Simulation summary

GaCo6Mn5 (P-3m1) by r²SCAN => elastic shear modulus 105 GPa, elastic modulus (E) 265 GPa
thortveitite-type Mn2As2O7 by r²SCAN+U => atomic volume 12.7 Å3/atom; vs experimental value: volume 12.57 Å³/atom (295 K, diffraction)
ScYSi2O7 (P2/c) by HSE => calculated minimum direct band gap 6.61 eV, calculated Eg (with SOC) 6.61 eV
TiMoN2 (Pnma) by r²SCAN => mass density 7.20 g cm⁻³, energy relative to competing phases 143 meV per atom, E_coh 6.07 eV atom⁻¹, density of states at the Fermi level 0.38 per eV per atom
MgTe (F-43m) by HSE => calculated minimum direct band gap 3.33 eV; vs experimental value: band gap 3.6 eV
Ca2SiS4 (Pnma), (210) surface by r²SCAN => surface energy γ 0.65 J m⁻²
Ca4N2S (Cmcm) by r²SCAN => r2SCAN electronic dielectric constant 5.63
CaTh3N4 (Pm-3m) by r²SCAN => ΔEf -1.67 eV atom⁻¹